Simulation summary

Measurements on PtAl (P213) find a formation enthalpy of -47.95 kcal/mol (298 K). Within RPA@r2SCAN, B20 PtAl in P213 is found to have a formation energy per atom of -1.09 eV/atom. an Ag2HgSiSe3Te(010) slab in Cm (slab thickness = 8.3 Å) was studied in mBEEF, where its calculated lowest direct bandgap equals 1.617 eV. Hf2AsP in R-3m was studied in DFT (PBEsol), where its cell volume per atom equals 18.3 A^3/atom. A neutral nickel-on-palladium antisite in PdNiIn2 intermetallic in Fm-3m (32-atom cell, μ_i = μ_i(pure element)) was studied in MACE-MPA-0 (machine-learned potential), where its ΔE_f equals 0.77 eV. Within r2SCAN meta-GGA, cobalt replacing ruthenium in LiLa2RuO6 (lithium lanthanum ruthenium oxide) in C2/m (on 1 of 4 sublattice sites) (remark: not the ground state) is found to have a substitutional energy of 1.19 eV. a HfSnSe2Te2(100) slab in C2/m (slab thickness = 18.6 Å) was studied in r2SCAN meta-GGA, where its vacuum work function equals 5.38 eV. Within DFT (PBEsol), the (100) surface plane of PtPd3 intermetallic in I4/mmm (slab thickness = 3.9 Å) is found to have a vacuum work function of 5.33 eV. In experiments on LaCuS2 (P21/c), a = 6.619, b = 7.31, c = 6.926 Å (diffraction, on the paper's own axes). Within r2SCAN meta-GGA, LaCuS2 (lanthanum copper sulfide) in P21/c is found to have a unit-cell parameter a of 6.619 Å, a lattice constant b of 7.310 Å and a length of lattice vector c of 6.930 Å. RuOsTe4 (ruthenium osmium telluride) in P2/m was studied in PET-OMAD-S (machine-learned potential), where its formation energy per atom equals -0.18 eV/atom. SrCa2ZnO4 (strontium calcium zinc oxide) in Cmcm was studied in HSE06 hybrid DFT (remark: doubtful: it includes the strain energy of another functional's geometry), where its formation energy per atom equals -2.57 eV/atom. Nickel replacing palladium (5-fold site) in Y2Pd3PtGe4 (yttrium palladium platinum germanide) in C222 (on 1 of 9 sublattice sites) was studied in DFT (PBEsol), where its N(E) within ~0.4 eV of E_F equals 0.497 states/eV per atom. Within r2SCAN meta-GGA, the (001) surface plane of ZrBi intermetallic in P4/nmm (slab thickness = 18.8 Å) is found to have a vacuum work function of 4.43 eV. Palladium replacing iridium in Mg3Y3Ir2Al intermetallic in P31m (on 1 of 6 sublattice sites) was studied in r2SCAN meta-GGA, where its substitutional energy equals -0.15 eV. Chromium replacing rhodium in Rb2K2RhO4 (rubidium potassium rhodium oxide) in C2/m (on 1 of 4 sublattice sites) was studied in r2SCAN0 (remark: doubtful), where its calculated largest E_g near the Fermi energy equals 2.273 eV. Within r2SCAN meta-GGA, the (10-10) surface plane of InAl2C (indium aluminum carbide) in P63/mmc (slab thickness = 8.1 Å) (remark: doubtful: the k-mesh, or the interpolation on it, may be too coarse) is found to have a vacuum work function of 3.69 eV. Cr3Co intermetallic in Cmcm was studied in DFT (PBEsol) (remark: doubtful), where its wavenumber of the lowest-lying optical phonon at the Brillouin zone centre (negative if imaginary) equals 171.8 1/cm. Within r2SCAN meta-GGA, InFeGa intermetallic in Cmcm is found to have a net magnetization of 0.66 μB/atom. A neutral gold-on-silver antisite (next to 6 Ag and 6 In) in Au3Ag5In4 intermetallic in P3m1 (48 atoms per supercell) was studied in r2SCAN+SOC, where its N(E) within ~0.4 eV of E_F equals 0.286 states/eV per atom. Sr2Rh3PdGe4 (strontium rhodium palladium germanide) in P-4m2 was studied in r2SCAN meta-GGA, where its unit-cell parameter a equals 4.329 Å and its length of lattice vector c equals 10.13 Å. The (110) surface of ScTiCu4Al2 in I41/amd (10.7 Å film) was studied in HSE06 hybrid DFT (remark: doubtful: it includes the strain energy of another functional's geometry), where its E_surf equals 1.81 J/m². A neutral copper-on-tin antisite (site 1 of 2) in Au4CuSn3 intermetallic in P-6m2 (32 atoms per supercell) was studied in r2SCAN meta-GGA, where its N(E) within ~0.4 eV of E_F equals 0.388 states/eV per atom. A neutral O interstitial in KInW2O8 in P-3m1 (36-atom cell, from the pure elements) was studied in r2SCAN meta-GGA, where its ΔE_f equals 1.02 eV. Within r2SCAN meta-GGA, BeCu2Cl4 (beryllium copper chloride) in I-42m is found to have a unit-cell parameter a of 5.377 Å and a length of lattice vector c of 9.713 Å. Platinum replacing zirconium in scheelite-type ZrGeO4 (on 1 of 4 sublattice sites) was studied in AM05 (remark: doubtful: it includes the strain energy of another functional's geometry), where its substitutional energy equals 11.13 eV. CeTeF in P4/nmm was studied in DFT (PBEsol), where its cell volume per atom equals 21.7 A^3/atom. A neutral hydrogen self-interstitial in Na5H4F in R-3m (30-atom cell, μ_i = μ_i(pure element)) was studied in MACE-MPA-0 (machine-learned potential), where its ΔE_f equals 1.08 eV. Mercury replacing indium in Cs2RbInI4 (cesium rubidium indium iodide) in P2/m (on 1 of 4 sublattice sites) was studied in HSE06 hybrid DFT, where its unit-cell parameter a equals 9.166 Å, its lattice constant b equals 5.317 Å, its length of lattice vector c equals 9.194 Å, its avg. dopant–NN distance (6 neighbors) equals 3.504 Å and its volumetric strain based on volume per atom equals -0.985 %. Within DFT (PBEsol), a neutral Ga interstitial in GaAl6BN8 in F-43m (32-atom cell, from the pure elements) is found to have a ΔE_f of 4.93 eV. Within MS-PBEl, the (11-20) surface plane of YAgSe2 (yttrium silver selenide) in P-3m1 (slab thickness = 12.1 Å) is found to have a calculated lowest direct bandgap of 1.872 eV. Within HSE06 hybrid DFT, zirconium replacing yttrium in YCu2BiO2Se2 in P4mm (on 1 of 4 sublattice sites) (remark: doubtful: it includes the strain energy of another functional's geometry) is found to have a substitutional energy of 2.36 eV. Within r2SCAN meta-GGA, Cd3SnS2Te2 in Pmm2 is found to have a unit-cell parameter a of 4.139 Å, a lattice constant b of 5.834 Å, a length of lattice vector c of 8.319 Å, a density of 6.409 g/cc, a mean nearest-neighbour distance of 2.826 Å and a mean interatomic distance between tellurium and its 6 nearest neighbouring atoms of 3.027 Å. Sc2CrPt9 intermetallic in P4/mmm was studied in r2SCAN meta-GGA, where its unit-cell parameter a equals 3.950 Å and its length of lattice vector c equals 11.89 Å.